First-principles data

Formula, Space group, Case, experimental value, Functional, Remark, Result
Ba2SrTi3O9, "P4mm, No. 99", "neutral missing Ba atom (VBa) (site 2 of 2), 30-atom supercell", -, DFT-PBE, "doubtful: the moment doesn't fit the electron count, so bands are partly filled on this k-mesh", theoretical widest DOS gap near the Fermi level EF 1.688 eV; theoretical HOMO-LUMO energy gap ΔEHL 0.000 eV
HfTiSi2O8, "I-4m2, No. 119", "N-on-O substitution (NO) (site 2 of 2), sublattice concentration 1/24", -, vdW-DF-cx, -, theoretical widest DOS gap near the Fermi level EF 1.331 eV; theoretical HOMO-LUMO energy gap ΔEHL 0.461 eV
GaS, -, "neutral missing S atom (VS) in a sheet, 36-atom supercell", -, HSE06@PBE, -, theoretical widest DOS gap near the Fermi level EF 1.484 eV; theoretical HOMO-LUMO energy gap ΔEHL 1.484 eV
Hf2Pt2S7Se, "P1, No. 1", "neutral missing S atom (VS) (site 3 of 7), 24-atom supercell", -, DFT (LDA), -, theoretical widest DOS gap near the Fermi level EF 0.390 eV; theoretical HOMO-LUMO energy gap ΔEHL 0.390 eV
RuAsP, "Pmn2_1, No. 31", -, RuAsP (phase not stated): band gap 0.8 eV, LAK, -, theoretical widest DOS gap near the Fermi level EF 0.728 eV; theoretical HOMO-LUMO energy gap ΔEHL 0.728 eV
W2Mo2S3Se5, "Pm, No. 6", -, -, HSE06@PBE, -, theoretical widest DOS gap near the Fermi level EF 1.223 eV; theoretical HOMO-LUMO energy gap ΔEHL 1.223 eV
willemite-II Si3N4, "I-43d, No. 220", "neutral missing Si atom (VSi), 28-atom supercell", undoped Si3N4 (amorphous): band gap 5.0 eV (approximate value), DFT-PBEsol, -, theoretical widest DOS gap near the Fermi level EF 3.300 eV; theoretical HOMO-LUMO energy gap ΔEHL 0.000 eV
Zn3In2Te6, P3m1, "Hg substituting for In (4-fold site), 1 in 6", -, DFT (r2SCAN), "doubtful: the moment doesn't fit the electron count, so bands are partly filled on this k-mesh", theoretical widest DOS gap near the Fermi level EF 0.435 eV; theoretical HOMO-LUMO energy gap ΔEHL 0.000 eV
Sc3In2N5, "C2/m, No. 12", -, -, DFT-PBE, -, theoretical widest DOS gap near the Fermi level EF 1.599 eV; theoretical HOMO-LUMO energy gap ΔEHL 1.599 eV
WMoSe2Te2, "P3m1, No. 156", -, -, DFT (LDA), -, theoretical widest DOS gap near the Fermi level EF 0.518 eV; theoretical HOMO-LUMO energy gap ΔEHL 0.518 eV
Li3Cl2Br, "P3m1, No. 156", "neutral F interstitial (F(i)), 36-atom supercell", -, hybrid DFT (HSE06), -, theoretical widest DOS gap near the Fermi level EF 5.564 eV; theoretical HOMO-LUMO energy gap ΔEHL 0.000 eV
HAlO2, -, "neutral O vacancy (4-fold site) in a sheet, 32-atom cell", -, hybrid DFT (HSE06), -, theoretical widest DOS gap near the Fermi level EF 3.034 eV; theoretical HOMO-LUMO energy gap ΔEHL 2.775 eV
ScInAl2O6, "R3, No. 146", "Zn-on-Al substitution (ZnAl) (site 1 of 2), sublattice concentration 1/8", -, DFT (r2SCAN), -, theoretical widest DOS gap near the Fermi level EF 3.912 eV; theoretical HOMO-LUMO energy gap ΔEHL 0.000 eV
InGa3Al2N6, Pm, -, -, r2SCANh, -, theoretical widest DOS gap near the Fermi level EF 2.606 eV; theoretical HOMO-LUMO energy gap ΔEHL 2.606 eV
Suzuki-type Li6MgCl8, "Fm-3m, No. 225", -, -, DFT-PBE, -, theoretical widest DOS gap near the Fermi level EF 6.196 eV; theoretical HOMO-LUMO energy gap ΔEHL 6.196 eV
GeSi2N4, "P2_1/m, No. 11", "neutral antisite Ge on the Si sublattice (GeSi) (site 1 of 2), 28-atom supercell", -, HSE03, -, theoretical widest DOS gap near the Fermi level EF 4.762 eV; theoretical HOMO-LUMO energy gap ΔEHL 4.762 eV
TaNbO5, "Pm, No. 6", "Zr-on-Ta substitution (ZrTa), sublattice concentration 1/4", -, revTPSS, -, theoretical widest DOS gap near the Fermi level EF 1.784 eV; theoretical HOMO-LUMO energy gap ΔEHL 0.000 eV
Ga4PAs3, "Pmm2, No. 25", "neutral antisite As on the P sublattice (AsP), 32-atom supercell", "Ga4PAs3 (alloy, F-43m): band gap 1.72 eV (film, photoluminescence)", PBE+D3(BJ), -, theoretical widest DOS gap near the Fermi level EF 0.850 eV; theoretical HOMO-LUMO energy gap ΔEHL 0.850 eV
α-Pb3V2O8, -, "Bi-on-Pb substitution (Bi(Pb)) (8-fold site), sublattice concentration 1/6", -, hybrid DFT (HSE06), -, theoretical widest DOS gap near the Fermi level EF 2.844 eV; theoretical HOMO-LUMO energy gap ΔEHL 0.538 eV; net spin magnetic moment per cell 1 Bohr magnetons; maximum atom-resolved spin moment 0.475 Bohr magnetons
MgZnO2, "R-3m, No. 166", "neutral missing Mg atom (VMg), 28-atom supercell under -1.5% (0001) biaxial strain ({111} of the parent cubic lattice)", Mg0.5Zn0.5O (alloy): band gap 4.5 eV (film), HSE06+D3(BJ)-ATM, -, theoretical widest DOS gap near the Fermi level EF 4.146 eV; theoretical HOMO-LUMO energy gap ΔEHL 0.000 eV; net spin magnetic moment per cell 2 Bohr magnetons; maximum atom-resolved spin moment 0.210 Bohr magnetons
AlP, Imm2, under +0.8% of biaxial strain in the (110) plane, unstrained AlP (F-43m): band gap 2.5 eV, RPBE, -, theoretical widest DOS gap near the Fermi level EF 1.662 eV; theoretical HOMO-LUMO energy gap ΔEHL 1.662 eV
Sr2ZrTiO6, "I4/m, No. 87", "Cl-on-O substitution (ClO) (6-fold site), sublattice concentration 1/24", -, optB88-vdW, -, theoretical widest DOS gap near the Fermi level EF 2.816 eV; theoretical HOMO-LUMO energy gap ΔEHL 0.000 eV
Sn4S5Se3, "P1, No. 1", "neutral antisite Se on the S sublattice (SeS) (site 1 of 5), 24-atom supercell", "undoped SnS1.25Se0.75 (alloy, P-3m1): optical gap 1.71 eV (300 K, piezoreflectance)", HSE06@PBE, -, theoretical widest DOS gap near the Fermi level EF 1.209 eV; theoretical HOMO-LUMO energy gap ΔEHL 1.209 eV
rhombohedral B4C, "R-3m, No. 166", "neutral missing C atom (VC) (2-fold site), 60-atom supercell", "undoped B4C (R-3m): band gap 2.09 eV (boron carbide, exact stoichiometry not stated; later revised value)", LAK, -, theoretical widest DOS gap near the Fermi level EF 0.555 eV; theoretical HOMO-LUMO energy gap ΔEHL 0.555 eV
HfZrS2Se2, P3m1, under +2.4% of biaxial strain in the (0001) plane, -, hybrid DFT (HSE06), -, theoretical widest DOS gap near the Fermi level EF 1.270 eV; theoretical HOMO-LUMO energy gap ΔEHL 1.270 eV
Al2SeS, "P-6m2, No. 187", -, -, DFT (LDA), -, theoretical widest DOS gap near the Fermi level EF 1.082 eV; theoretical HOMO-LUMO energy gap ΔEHL 1.082 eV
In3P2As, "P3m1, No. 156", -, -, hybrid DFT (HSE06), -, theoretical widest DOS gap near the Fermi level EF 0.749 eV; theoretical HOMO-LUMO energy gap ΔEHL 0.749 eV
SiO2, "C2, No. 5", "As-on-O substitution (AsO) (site 5 of 5), sublattice concentration 1/24", undoped SiO2 (amorphous): band gap 8.9 eV (approximate), DFT-PBEsol, -, theoretical widest DOS gap near the Fermi level EF 2.427 eV; theoretical HOMO-LUMO energy gap ΔEHL 1.117 eV
Ga4AsP3, "P-43m, No. 215", "Sb-on-As substitution (SbAs), sublattice concentration 1/4", "GaP0.75As0.25 (alloy, F-43m): band gap 2.12 eV (300 K, indirect, single-crystal epitaxial film, optical measurement)", AM05, -, theoretical widest DOS gap near the Fermi level EF 1.024 eV; theoretical HOMO-LUMO energy gap ΔEHL 1.024 eV
Sr2MnO4, "I4/mmm, No. 139", -, "ordered moment 2.42 μB (K2NiF4 type, for Mn, along c, neutron diffraction)", hybrid DFT (HSE06), -, theoretical widest DOS gap near the Fermi level EF 2.072 eV; theoretical HOMO-LUMO energy gap ΔEHL 2.072 eV; maximum atom-resolved spin moment 2.933 Bohr magnetons
MnO, R-3m, "neutral O vacancy, 28-atom cell", undoped MnO (Fm-3m): band gap 3.6 eV (298 K), vdW-DF, -, theoretical widest DOS gap near the Fermi level EF 0.554 eV; theoretical HOMO-LUMO energy gap ΔEHL 0.554 eV
SnGe3Se2Te2, Pm, -, -, PBE0@PBE, -, theoretical widest DOS gap near the Fermi level EF 1.036 eV; theoretical HOMO-LUMO energy gap ΔEHL 1.036 eV